crystal, space group, case, method, remark, result, expt.
VPd₂Au, P4/mmm, -, DFT-LDA, -, formation energy -0.22 eV/atom, -
Hf₃VC₂Si₂, P3m1, -, GGA-PBEsol, -, magnetic moment 0.05 μB/atom, -
KZn₄P₂As, P4/mmm, -, HSE, -, formation energy -0.37 eV/atom, -
AlCu₃, R-3m, -, optB88-vdW, -, density of states within about 0.4 eV of the Fermi level 0.297 states/eV per atom, -
ScSb₂Se₃SBr, Cm, -, HSE, doubtful: it includes the strain energy of another functional's geometry, energy of mixing from ScSb2S4Br and ScSb2Se4Br in the C2/m structure -5.592 meV/atom, -
ordered Sn₀.₂₅Ge₀.₂₅Si₀.₅O₂, Cmmm, -, r2SCAN+rVV10, -, formation energy -2.34 eV/atom, -
beta-arsenic tritelluride, -, uniaxial [0001] strain of -3%, MS0, doubtful: the gap is so narrow that the bands may be crossed or inverted, calculated band gap 0.07 eV, "unstrained As2Te3 (amorphous): optical gap 0.83 eV (298 K, Tauc gap)"
ScZn₂, Fd-3m, -, HSE, doubtful: it includes the strain energy of another functional's geometry, energy relative to the P6/mmm structure 27.48 meV/atom, -
ZrGa₂Al₃, P-4m2, -, LDA (VWN), -, density of states within about 0.2 eV of the Fermi level 0.395 states/eV per atom, -
Ba₂IrZnO₆, Fm-3m, "(001)-plane biaxial strain: +2%, cell clamped out of plane", PET-OMat-S (machine-learned potential), not the ground state, lowest optical phonon at the zone centre (negative if imaginary) 71.00 cm⁻¹, -
NaAgAu2Se2, C2/m, -, PET-OMat-S (machine-learned potential), -, formation energy -0.35 eV/atom, -
cesium hexafluorohafnate, P-3m1, -, r2SCAN-L, -, volume 19.2 Å³/atom, volume 19.65 Å³/atom (diffraction)
GeSi₅C₅Sn, P3m1, biaxially strained by +1.6% in the (0001) plane, GFN1-xTB (tight binding), -, volume 13.4 Å³/atom, -
Cd₅HgSe₄Te₂, P3m1, uniaxial [11-20] strain of +3%, HSE, -, calculated band gap 0.48 eV, -
rock-salt zirconium carbide, Fm-3m, biaxially strained by -3% in the (110) plane, HSE, -, "density of states within about 0.2 eV of the Fermi level 0.107 states/eV per atom; energy relative to the unstrained cell 41.18 meV/atom; mean in-plane stress, positive in tension -17.67 GPa", -
Ga₂AlN₂As, P3m1, 4 GPa, r²SCAN, -, lattice constant a 3.369 Å; lattice constant c 16.95 Å; density 5.367 g/cm³; mean distance to the nearest neighbour 2.005 Å; shortest distance from Ga to its first shell of neighbours 1.939 Å; longest distance from Ga to its first shell of neighbours 2.018 Å, -
BiSbTe2I2, Pm, -, optB88-vdW, -, volume 39.1 Å³/atom, -
CaZrN2, R-3m, -, WC, without LO-TO splitting, highest zone-center phonon 604 cm-1, -
LaLuCu₂O₂Se₂, P4mm, uniaxial [100] strain of -1.6%, PET-MAD-S 1.6 (machine-learned potential), -, volume 16.8 Å³/atom, -
In2Ga2Se3Te, Cm, +1% biaxial strain in the (100) plane, r2SCAN+D3(BJ), -, "energy relative to the unstrained cell 1.697 meV/atom; mean in-plane stress, positive in tension 0.932 GPa", -
HfNbCu2Si4, P4mm, -, r²SCAN, -, resistivity from phonons at 300 K (in the basal plane) 14.74 μΩ cm; resistivity from phonons at 300 K (along c) 70.69 μΩ cm; electron-phonon coupling constant λ 0.193; electrons' mean free path at 300 K 17.04 nm, -
Pd9MgZn2, P-3m1, -, PET-MAD-S 1.6 (machine-learned potential), -, formation energy -0.39 eV/atom, -
CoAsO₄, C2/m, biaxially strained by +1.2% in the (100) plane, r2SCAN+D3(BJ), without LO-TO splitting, highest zone-center phonon 671 cm-1, -
Y₂NbVO₈, I-4, -, WC, doubtful: it includes the strain energy of another functional's geometry, formation energy -3.25 eV/atom, -